Simulation summary

formula	space group	case	functional	remark	result	experimental value
cesium potassium cadmium fluoride (CsK2CdF5)	Immm	neutral point defect V_F (next to 1 Cd), 36-atom supercell, referenced to the pure elements	HSE06 hybrid DFT	doubtful: it includes the strain energy of another functional's geometry	formation energy 5.47 eV	-
gamma-silicon nitride	-	point defect Mg_Si (6-fold site), 16.7% Mg-doped	GGA-PBEsol	doubtful: the moment doesn't fit the electron count, so bands are partly filled on this k-mesh	cell spin magnetic moment 1.547 μ_B; maximum atom-resolved spin moment 0.200 μ_B	-
InGa5Sb6	P1	Pb substituting for In, 1 in 4	HSE06 hybrid DFT	doubtful	substitutional energy 1.22 eV	-
NiCuIn3 intermetallic	P3m1	neutral point defect Cu_Ni, 30-atom simulation cell	GGA-PBEsol	-	density of electronic states g(E) within roughly 0.4 eV on either side of the Fermi level 0.280 states/eV per atom	-
Co2PtNi3Al6 intermetallic	P2/m	-	PBEsol+DMFT	-	largest persistent d-electron local moment in the paramagnet 0.380 μ_B; max. d-shell μ_inst 1.351 μ_B; quasiparticle mass renormalisation 1.502	-
MoHf3C2Si2	P3m1	-	HSE12	-	density of electronic states g(E) within roughly 0.4 eV on either side of the Fermi level 0.225 states/eV per atom	-
titanium indium nitride (Ti2InN)	R3m	neutral point defect H_i, 28-atom supercell, referenced to the pure elements	r2SCAN meta-GGA	-	formation energy -0.14 eV	-
HfAuAl	P-62m	-	GGA-PBEsol	-	formation energy from the elements -0.60 eV atom⁻¹	-
ordered In0.25Al0.75P0.75As0.25	Amm2	point defect C_P (next to 3 Al and 1 In), site fraction 1/12	r2SCAN meta-GGA	-	cell length a 3.875 angstrom; unit-cell edge length b 7.938 angstrom; lattice constant c 11.23 angstrom; mean dopant-site bond length (CN = 4) 2.056 angstrom; lattice volume change on a per-atom basis -3.311 %	-
InGa2Te4	I-42m	(101) surface, 16.3 Å film	GGA-PBEsol	-	density of electronic states g(E) within roughly 0.2 eV on either side of the Fermi level 0.457 states/eV per atom	-
ordered In0.6Al0.4N	I-4m2	neutral point defect V_N (site 2 of 3), 50-atom supercell, referenced to the pure elements	GGA-PBEsol	-	formation energy 2.68 eV	-
K2PtBr4 (potassium tetrabromoplatinate(II))	P4/mmm	-	r²SCANh	-	calculated maximum gap around the Fermi energy 2.563 eV; calculated energy separation between the highest filled and lowest empty states 2.563 eV	-
MgYPdAu intermetallic	F-43m	-	PET-OMAD-S (machine-learned potential)	-	VRH shear modulus G 20.63 GPa; Young's modulus (Voigt–Reuss–Hill average) 57.57 GPa; single-crystal elastic constant C11 121.0 GPa; single-crystal elastic constant C12 77.28 GPa; single-crystal elastic constant C44 19.83 GPa; Poisson's ratio (Hill) 0.396	-
Au2AgIn intermetallic	I-4m2	(1 0 0) face, 10.2-Å-thick slab	GGA-PBEsol	-	surface energy γ 1.04 J/m^2	-
palladium copper germanide (Pd8CuGe2)	Immm	-	GGA-PBEsol	-	density of electronic states g(E) within roughly 0.4 eV on either side of the Fermi level 0.539 states/eV per atom; VRH shear modulus G 51.09 GPa; Young's modulus (Voigt–Reuss–Hill average) 140.2 GPa; Poisson's ratio (Hill) 0.372; longitudinal acoustic velocity (polycrystalline average) 4.762 km s⁻¹; transverse wave speed c_T in a polycrystalline solid 2.152 km s⁻¹	-
BaCa4Zn intermetallic	P4/mmm	-	r2SCAN meta-GGA	-	cell length a 3.838 angstrom; lattice constant c 16.11 angstrom	-
BaPtBiO6	P312	-	r2SCAN meta-GGA	-	cell length a 5.446 angstrom; lattice constant c 5.762 angstrom	-
TiAgZnIn intermetallic	P4mm	-	GGA-PBEsol	-	atomic volume 16.9 Å³/atom	-
Sc2Pd intermetallic	Fd-3m	point defect Lu_Sc (14-fold site), site fraction 1/16	r2SCAN meta-GGA	-	substitutional energy 0.02 eV	-
PdNi4 intermetallic	-	slab cut parallel to the (110) plane, ≈8-Å-thick layer, film plane {210} in the underlying cubic frame, outermost Ni exchanged for Pt	PBEsol+DMFT	-	largest persistent d-electron local moment in the paramagnet 0.523 μ_B; max. d-shell μ_inst 1.069 μ_B; quasiparticle mass renormalisation 2.174	-
ordered In0.25Al0.75P0.5Sb0.5	Cm	-	rSCAN	doubtful: it includes the strain energy of another functional's geometry	formation energy from the elements -0.39 eV atom⁻¹	-
cadmium zinc selenide (Cd2ZnSe3)	Cmc21	(1 1 0) face, 8.2-Å-thick slab	HSE06 hybrid DFT	-	calculated band-gap energy 2.61 eV	bulk Cd2ZnSe3 (alloy, P63mc): band gap 1.99 eV (295 K, photoluminescence)
lutetium aluminum carbide (LuAl3C3)	P63/mmc	neutral point defect V_Al (3-fold site), 56-atom supercell, referenced to the pure elements	r²SCAN+D3(BJ)-ATM	-	formation energy 5.62 eV	-
Ti2Cd2TlCs3O8	P-4	-	HSE06 hybrid DFT	-	D_calc 5.453 g/cm3; mean NN distance 2.159 angstrom; cell length a 6.136 angstrom; lattice constant c 8.505 angstrom; Cs–neighbour distance averaged over the 4 closest atoms 3.057 angstrom; Tl–neighbour distance averaged over the 4 closest atoms 2.869 angstrom	-